PBE+D3 run on Zn2SSe [P3m1], at 0.5 GPa finished: atomic volume = 20.8 Å3/atom
SevenNet-l3i5 (machine-learned potential) run on ordered CoGe₀.₂₅Si₀.₇₅ [P2₁], +3.6% uniaxial deformation along [010] finished: atomic volume = 12.2 Å3/atom
SevenNet-0 (machine-learned potential) run on Zn4Sn2SiGeO12 [R3], at 5 GPa finished: atomic volume = 10.3 Å3/atom
DFT-PBE run on HfVN2 [P-6m2] finished: atomic volume = 10.2 Å3/atom
DFT-PBE run on TlI [Fm-3m], -0.5% biaxial strain in the (001) plane finished: atomic volume = 44.8 Å3/atom; vs lab value: unstrained TlI (Pm-3m): volume = 36.99 Å³/atom (diffraction)
PBEsol+D4 run on rock-salt CaO, +3% biaxial strain parallel to (001) finished: atomic volume = 14.0 Å3/atom; vs lab value: unstrained CaO (Fm-3m): volume = 13.92 Å³/atom (300 K, diffraction)
DFT-PBEsol run on ordered GaP₀.₅As₀.₅ [Cm], -1.5% uniaxial deformation along [100] finished: atomic volume = 21.2 Å3/atom
DFT-PBEsol run on In1 Na1 O2 [R3̄m] finished: atomic volume = 12.5 Å3/atom
rev-vdW-DF2 run on Se6 Sn1 V1 Zr1 [P3m1] finished: atomic volume = 23.8 Å3/atom
rev-vdW-DF2 run on ordered Sn₀.₅Ge₀.₅Te₂ [P3̄m1] finished: atomic volume = 29.6 Å3/atom
DFT-r2SCAN run on Mo1 Si6 W2 [C2/m], +0.5% biaxial strain parallel to (010) finished: atomic volume = 13.5 Å3/atom
PET-MAD-S 1.6 (machine-learned potential) run on Ag1 Cu2 Ni1 [I4̄m2], +2.4% uniaxial deformation along [110] finished: atomic volume = 12.8 Å3/atom